PdCuInBi [P3m1, no. 156] by r2SCAN+rVV10 -> computed E_gap 0.0 eV
AlBNAs [P3m1, no. 156] by DFT-PBEsol -> computed E_gap 0.3 eV
NaAgTe [P4/nmm, no. 129] by DFT-HSE06 -> computed E_gap 1.3 eV
ordered In0.5Ga0.5N [Cm, no. 8] by DFT (LDA) -> computed E_gap 0.5 eV [experimental value: In0.5Ga0.5N (alloy, wurtzite, P63mc): band gap 1.75 eV (film, 295 K, optical absorption)]
NbOS, 2D sheet, bilayer, 0° twist, O at the hollow site by DFT (LDA) -> computed E_gap 0.0 eV
PbBr2, sheet, two layers, parallel, Br over Pb by HSE06@PBE -> computed E_gap 3.5 eV
IrCoSi2 [Pmc21, no. 26] by DFT-PBE -> computed E_gap 0.0 eV
SiGe [Pmma], 2 + 2 superlattice by DFT-PBEsol -> computed E_gap 0.3 eV [experimental value: Si0.5Ge0.5 (alloy, amorphous): optical gap 1.43 eV (film, hydrogenated a-Si,Ge:H, about 50 at.% Ge, magnetron sputtered, Tauc plot)]
Ni2SnBi [P-6m2, no. 187], (1+1) SL by LAK -> computed E_gap 0.0 eV
Hf2Zr2NbVN6 [P3m1], 1 + 1 superlattice by DFT-HSE06 (remark: not the ground state) -> computed E_gap 0.0 eV
indium monotelluride, 2D sheet by HSE06@PBE -> computed E_gap 2.3 eV
SrCaNCl [R3m, no. 160] by B3LYP -> computed E_gap 3.7 eV
gallium(II) sulfide, 2D sheet, two monolayers stacked with a 180° twist, sulfur above sulfur by HSE06@PBE -> computed E_gap 3.0 eV
indium monoselenide, 2D sheet by DFT-HSE06 -> computed E_gap 2.5 eV
platinum(IV) sulfide, 2D sheet, two monolayers stacked with a 180° twist, sulfur above sulfur by PBE+D3(BJ) -> computed E_gap 1.4 eV
C15 YIr2 [Fd-3m, no. 227] by DFT-PBEsol -> computed E_gap 0.0 eV [experimental value: band gap 0 eV (a metal, no gap)]